ZrRuCoGa (F-43m) by DFT-PBEsol -> theoretical energy gap 0.00 eV
Ca3N2 (P-3m1) by AM05 -> theoretical energy gap 1.71 eV; vs measured: Ca3N2 (α, anti-bixbyite, Ia-3): band gap = 1.55 eV
Pt3Te2Se4 (Cm) by r²SCAN+D3(BJ) -> average distance from Te to its 3 nearest neighbors 2.640 Å
Pt3STe5 (R3) by rVV10 -> density of electronic states g(E) within roughly 0.4 eV on either side of the Fermi level 0.399 states/eV per atom, Voigt–Reuss–Hill shear modulus 27.81 GPa, Hill-averaged Young's modulus 70.83 GPa, c11 138.7 GPa, c12 47.67 GPa, c13 33.30 GPa
BeHF (I2_12_12_1), -1% biaxial strain parallel to (100) by PET-MAD-S 1.6 (machine-learned potential) -> strain-induced change in total energy 0.449 meV per atom, average in-plane stress (σxx + σyy)/2 (tensile > 0) -0.685 GPa
Ca2Co4Si2GeSb (Amm2) by DFT-r2SCAN -> average volume per atom 16.2 Å3/atom
Pd8CuAu (Cmmm) by DFT-HSE06 -> density of electronic states g(E) within roughly 0.4 eV on either side of the Fermi level 0.854 states/eV per atom, largest normal-mode wavenumber at the simulation cell's Brillouin-zone center 213.2 1/cm
Ni3Co (Pm-3m), using the Ni3Sn cell parameters by DFT-HSE06 (remark: doubtful: the run may have ended in a false, metastable or unconverged electronic or spin state; without LO-TO splitting) -> maximum zone-center phonon frequency (no LO-TO splitting) 228 1/cm
Ti4SiGe3 (Cm) by AM05 -> density of electronic states g(E) within roughly 0.4 eV on either side of the Fermi level 0.521 states/eV per atom
GeS2 (I-42d), +1.2% biaxial strain parallel to (110) by DFT-HSE06 -> theoretical minimum direct band gap 3.853 eV, strain-induced change in total energy 0.992 meV per atom, average in-plane stress (σxx + σyy)/2 (tensile > 0) 0.536 GPa
Sn6SiC (P3m1) by optB88-vdW -> density of electronic states g(E) within roughly 0.2 eV on either side of the Fermi level 0.244 states/eV per atom, Voigt–Reuss–Hill shear modulus 22.42 GPa, Hill-averaged Young's modulus 57.19 GPa, c11 69.71 GPa, c12 30.59 GPa, c13 21.87 GPa
AgCuCo2O4 (P-6m2) by DFT-PBEsol -> lowest zone-centre optic mode frequency (negative when imaginary) 51.75 1/cm
InAl2P3 (Immm) by DFT-r2SCAN (remark: without LO-TO splitting) -> maximum zone-center phonon frequency (no LO-TO splitting) 322 1/cm
kesterite Cu2ZnSnS4, +3% [001] uniaxial strain by DFT-r2SCAN -> average volume per atom 20.0 Å3/atom; vs measured: unstrained Cu2ZnSnS4 (I-4): volume = 20.02 Å³/atom (293 K, diffraction)
SnPbSe4O12 (P-1) by WC -> formation energy per atom -0.70 eV/atom
Sc3GaAl2N6 (P-3m1) by DFT (LDA) -> average volume per atom 9.6 Å3/atom
Ti3Ta2NbMn3Ru3 (Cmm2) by SOGGA -> formation energy per atom -0.46 eV/atom
In4GaP4As (Imm2), using the In4GaP4Sb cell parameters by DFT-PBEsol -> lowest zone-centre optic mode frequency (negative when imaginary) 48.38 1/cm
Ba2CN2Cl2 (C2/m) by SG4 -> static relative permittivity 8.1
ScGaAlN3 (Imm2) by TASK -> harmonic mean of the directional hole effective masses 0.533 m_0
Ge6SiC (R3m), +1% [0001] uniaxial strain by DFT-PBEsol -> lowest zone-centre optic mode frequency (negative when imaginary) 54.45 1/cm
MgHfIrZn (F-43m) by optB88-vdW -> density of electronic states g(E) within roughly 0.2 eV on either side of the Fermi level 0.562 states/eV per atom, average vF 4.900 10⁵ m/s
LiSnBi (R-3m) by HSEsol -> theoretical energy gap 0.00 eV
YTe (P4/nmm) by DFT-HSE06 -> density of electronic states g(E) within roughly 0.2 eV on either side of the Fermi level 0.425 states/eV per atom, average vF 6.291 10⁵ m/s